Calculated properties

Experimentally, undoped MgSiN2 (wurtzite-type superstructure, orthorhombic, Pna21) has a band gap of 5.6 eV (powder, X-ray absorption and emission spectroscopy). A Li-on-Mg substitution in rhombohedral magnesium silicon nitride (R-3m) (sublattice concentration 1/7) was studied in PBEsol, where its computed largest energy gap near the Fermi level equals 4.464 eV and its computed energy gap between occupied and unoccupied states equals 0.000 eV. A neutral As-on-In antisite (next to 1 As and 3 P) in rhombohedral In2PAs (R3m) (28-site supercell) was studied in mBJ, where its computed largest energy gap near the Fermi level equals 0.642 eV and its computed energy gap between occupied and unoccupied states equals 0.642 eV. An In-on-Pt substitution in a sheet of platinum diselenide (dopant: In, 14.3%) was studied in HSE06, where its computed largest energy gap near the Fermi level equals 1.641 eV, its computed energy gap between occupied and unoccupied states equals 0.429 eV, its total spin moment per cell equals 1 μ_B and its largest on-site spin moment equals 0.064 μ_B. Within rev-vdW-DF2, a neutral Al-on-In antisite (site 2 of 3) in monoclinic AlIn3N4 (Pm) (32-site supercell) is found to have a computed largest energy gap near the Fermi level of 0.421 eV and a computed energy gap between occupied and unoccupied states of 0.421 eV. Pb substituting for Al in YGaAl2N4 (P-42m) (1 in 8) was studied in PBEsol, where its computed largest energy gap near the Fermi level equals 0.843 eV and its computed energy gap between occupied and unoccupied states equals 0.000 eV. Within PBEsol, a neutral V vacancy in NbVO5 (Cc) (28-atom cell) is found to have a computed largest energy gap near the Fermi level of 0.923 eV and a computed energy gap between occupied and unoccupied states of 0.000 eV. As measured, BN (hexagonal (h-BN), P63/mmc) has a band gap of 5.8 eV (reflection). Within LAK, w-BN (P63mc) is found to have a computed largest energy gap near the Fermi level of 6.230 eV and a computed energy gap between occupied and unoccupied states of 6.230 eV. Au3TaS2Te2 (Cmm2) (under -0.8% of biaxial strain in the (010) plane (on the ordered crystal's own axes)) was studied in PBE, where its computed largest energy gap near the Fermi level equals 0.769 eV and its computed energy gap between occupied and unoccupied states equals 0.769 eV. Within LDA, a neutral Se-site vacancy in orthorhombic CuNaSe (Cmme) (biaxially strained by +0.8% in the (110) plane, cell of 24 atoms) is found to have a computed largest energy gap near the Fermi level of 0.542 eV and a computed energy gap between occupied and unoccupied states of 0.542 eV. An Ag-on-Mg substitution in cubic ZnMg3Te4 (P-43m) (sublattice concentration 1/12) was studied in RPBE, where its computed largest energy gap near the Fermi level equals 1.610 eV and its computed energy gap between occupied and unoccupied states equals 0.000 eV. monoclinic sodium chromite (C2/m) was studied in PBEsol, where its computed largest energy gap near the Fermi level equals 1.454 eV and its computed energy gap between occupied and unoccupied states equals 1.454 eV. Within HSE06, Cu substituting for Zn (site 1 of 5) in MgZn5O6 (Cm) (1 in 15) is found to have a computed largest energy gap near the Fermi level of 2.741 eV, a computed energy gap between occupied and unoccupied states of 2.741 eV, a total spin moment per cell of 1 μ_B and a largest on-site spin moment of 0.769 μ_B. Experimentally, undoped AlN (P63mc) has a band gap of 6.1 eV (direct). A Se-on-N substitution in w-aluminum nitride (+0.75% (0001) epitaxial strain, dopant fraction 1/18) was studied in PBE+D4, where its computed largest energy gap near the Fermi level equals 3.677 eV and its computed energy gap between occupied and unoccupied states equals 0.000 eV. F substituting for O (3-fold site) in MgZnGe2O6 (R3) (1 in 24) was studied in LDA, where its computed largest energy gap near the Fermi level equals 2.699 eV and its computed energy gap between occupied and unoccupied states equals 0.000 eV. monoclinic Zn2MgTe3 (Cm) was studied in r2SCAN+D3(BJ), where its computed largest energy gap near the Fermi level equals 1.830 eV and its computed energy gap between occupied and unoccupied states equals 1.830 eV. Experimentally, ZrGeTe4 (Cmc21) has an optical gap of 0.5 eV (roughly, an indirect gap, at room temperature, from a Tauc plot, on bulk flakes). Within r2SCAN+D3(BJ)-ATM, Sb substituting for Te (site 1 of 4) in ZrGeTe4 (Cmc21) (1 in 24) is found to have a computed largest energy gap near the Fermi level of 0.390 eV and a computed energy gap between occupied and unoccupied states of 0.000 eV. Within HSE06@PBE, a Sb-on-Si substitution in monoclinic Al2GeSiO7 (Cm) (sublattice concentration 1/4) is found to have a computed largest energy gap near the Fermi level of 2.338 eV, a computed energy gap between occupied and unoccupied states of 1.725 eV, a total spin moment per cell of 1 μ_B and a largest on-site spin moment of 0.190 μ_B. rhombohedral SnMg2GeO6 (R3) was studied in PBEsol, where its computed largest energy gap near the Fermi level equals 3.151 eV and its computed energy gap between occupied and unoccupied states equals 3.151 eV. Experiment gives ZrO2 (phase not stated) a band gap of 5.8 eV (gate oxide). Within PBE0, rutile-type zirconia (P42/mnm) is found to have a computed largest energy gap near the Fermi level of 5.972 eV and a computed energy gap between occupied and unoccupied states of 5.972 eV. An Al-on-Mg substitution (site 6 of 8) in monoclinic Mg8S6SeTe (Cm) (dopant: Al, 6.25%) was studied in PBEsol, where its computed largest energy gap near the Fermi level equals 1.440 eV and its computed energy gap between occupied and unoccupied states equals 0.000 eV. In the lab, undoped SiC (3C, F-43m) shows a band gap of 2.39 eV. A neutral Si-on-C antisite in 3C-silicon carbide (F-43m) (54-site supercell) was studied in LDA, where its computed largest energy gap near the Fermi level equals 0.557 eV and its computed energy gap between occupied and unoccupied states equals 0.557 eV. Within vdW-DF2, trigonal Al3In3PAs5 (P3m1) is found to have a computed largest energy gap near the Fermi level of 0.455 eV and a computed energy gap between occupied and unoccupied states of 0.455 eV. Within HSE06@PBE, a neutral O-site vacancy (next to 1 Al and 2 Ta) in monoclinic aluminum tantalate (P2/c) (24-site supercell) is found to have a computed largest energy gap near the Fermi level of 3.192 eV and a computed energy gap between occupied and unoccupied states of 1.960 eV. A neutral O-site vacancy (site 5 of 6) in orthorhombic Zr3HfO8 (Pmm2) (24-site supercell) was studied in HSE06@PBE, where its computed largest energy gap near the Fermi level equals 3.492 eV and its computed energy gap between occupied and unoccupied states equals 1.822 eV.